Calculated properties

## aragonite CaCO3 (Pnma)
DFT-LDA results
remark: doubtful
directionally averaged hole effective mass (harmonic mean): 1.465 mₑ

## vacancy-ordered double perovskite Cl6Cs2Te (Fm-3m), at 3 GPa
DFT (PBEsol) results
static k value: 6.9

## Mn6O (P-31m)
CHGNet 0.3.0 (machine-learned potential) results
remark: doubtful: it relaxed to a cell whose proportions differ from the given one's by over 8%
average volume per atom: 10.3 Å3/atom

## Mn3Ni8Pt (P4/mmm), +3.6% biaxial strain in the (001) plane
DFT (PBE) results
total magnetic moment per atom: 1.24 Bohr magnetons per atom

## Co7Cu (C2/m)
MACE-MPA-0 (machine-learned potential) results
ΔEf: 0.06 eV atom⁻¹

## BaHf2O6Sr (P4/mmm)
DFT (PBEsol) results
average volume per atom: 14.1 Å3/atom

## CuBiOTe (P4/nmm), +0.5% biaxial strain in the (001) plane
MS2 results
elastic strain energy: 0.602 meV atom⁻¹
⟨σ∥⟩ (tension positive): 0.611 GPa

## Se (P3121)
r2SCAN+D4 results
remark: doubtful: it relaxed to a cell whose proportions differ from the given one's by over 8%
bulk modulus: 18 GPa
observed: bulk modulus 9.1 GPa (hexagonal, 298 K)

## VO2 (Pmc21), +4.5% biaxial strain in the (001) plane
DFT-LDA results
remark: not the ground state
density of states N(E) averaged over approximately EF ± 0.4 eV: 0.834 states/eV per atom
maximum site-projected spin moment: 0.834 μ_B

## Li2NbO6Sb (R-3)
DFT (PBE) results
electron effective mass m*: 0.69 mₑ

## Ag4AuCuSn2 (Amm2)
r2SCAN meta-GGA results
density of states N(E) averaged over approximately EF ± 0.2 eV: 0.262 states/eV per atom

## Ge3Pt4Si (Pm), -0.5% biaxial strain in the (100) plane
DFT (PBE) results
density of states N(E) averaged over approximately EF ± 0.2 eV: 0.236 states/eV per atom

## H4N2SeZn (P21), on the lattice of ZnN2H4Te
HSE06@PBE results
theoretical direct gap Eg,dir: 3.229 eV

## BaNi5Sb3 (Cmcm)
DFT (PBE) results
maximum site-projected spin moment: 0.000 μ_B

## InSe, sheet
PBE+D3(BJ)+SOC results
theoretical direct gap Eg,dir: 1.394 eV

## NbO6Pb2Ti (P4/mmm), at 20 GPa
DFT (PBE) results
volume strain εV: -8.987 %

## Cl3NbO (P42/mnm), at 1.5 GPa
PET-MAD-S 1.6+D3(BJ) (machine-learned potential) results
average volume per atom: 21.2 Å3/atom
observed: Cl3NbO (P42/mnm) at ambient pressure: volume 23.40 Å³/atom (diffraction)

## InPPt5 (P4/mmm), -1.5% biaxial strain in the (001) plane
DFT (PBEsol) results
lattice constant a: 3.891 Å
unit-cell edge length c: 7.078 Å
density ρ: 17.37 g/cm3
mean NN distance: 2.511 Å
minimum first-shell coordination distance d_min of In: 2.751 Å
d_max from In to its first coordination shell: 2.869 Å
observed: unstrained InPPt5 (tetragonal 1-5-1 layered structure, P4/mmm): a = 3.947, c = 6.974 Å (300 K, synchrotron powder XRD)

## HfSn2Se6, sheet, +1.5% biaxial strain in its plane
DFT (PBEsol) results
mean NN distance: 2.695 Å
distance between the outermost atomic planes: 3.137 Å
minimum first-shell coordination distance d_min of Hf: 2.679 Å
d_max from Hf to its first coordination shell: 2.710 Å

## Al2InN3 (Cmc21), -1% biaxial strain in the (001) plane
DFT (PBE) results
directionally averaged hole effective mass (harmonic mean): 0.622 mₑ
elastic strain energy: 2.972 meV atom⁻¹
⟨σ∥⟩ (tension positive): -3.835 GPa

## SrCaZr2O6 (Pmm2)
MACE-MPA-0 (machine-learned potential) results
bulk modulus: 120 GPa

## GeO6Si2 (C222), +2.4% biaxial strain in the (100) plane
DFT (PBEsol) results
theoretical band gap: 4.28 eV

## MgFeO2 (R-3m), +3% uniaxial strain along [1-100]
DFT (PBE) results
density of states N(E) averaged over approximately EF ± 0.2 eV: 0.453 states/eV per atom
mean Fermi velocity ⟨vF⟩: 1.968 10⁵ m/s
spin polarization near the Fermi level: -100 %
maximum site-projected spin moment: 3.499 μ_B
elastic strain energy: 5.345 meV atom⁻¹
uniaxial stress (tension positive): 6.089 GPa

## 4H-SZn
WC results
theoretical direct gap Eg,dir: 1.877 eV
observed: band gap 3.85 eV (4H)

## AlAsClCu (R3m), +2.4% biaxial strain in the (0001) plane, other dimensions held
HSE03 results
theoretical direct gap Eg,dir: 2.137 eV

## MgO3Zn2 (Cm)
DFT (PBE) results
average volume per atom: 12.3 Å3/atom

## GaP (R-3m), -0.8% biaxial strain in the (10-10) plane
DFT (PBE) results
remark: doubtful
static k value: 13.9
observed: unstrained GaP (zincblende, F-43m): static permittivity 11.1 (300 K)

## Au4BeSe6 (R-3m)
DFT (PBE) results
ΔEf: -0.08 eV atom⁻¹

## AlB5P6 (Amm2)
r2SCAN meta-GGA results
density of states N(E) averaged over approximately EF ± 0.4 eV: 0.050 states/eV per atom

## Ni2Pt3PdSi3 (Amm2)
MACE-MPA-0 (machine-learned potential) results
G_VRH: 33.96 GPa
E_Hill: 95.11 GPa
Poisson's ratio from the Hill-averaged bulk and shear moduli: 0.400
longitudinal wave speed cL in a polycrystal: 4.137 km/s
transverse elastic wave velocity in the polycrystal: 1.687 km/s
ΘD (elastic): 237.0 K

## RbNaPb2Cl6 (P4/mmm)
HSEsol results
theoretical band gap: 2.23 eV

## Cl3Cs2HfI3 (R3m)
PBEsol0 results
theoretical direct gap Eg,dir: 4.193 eV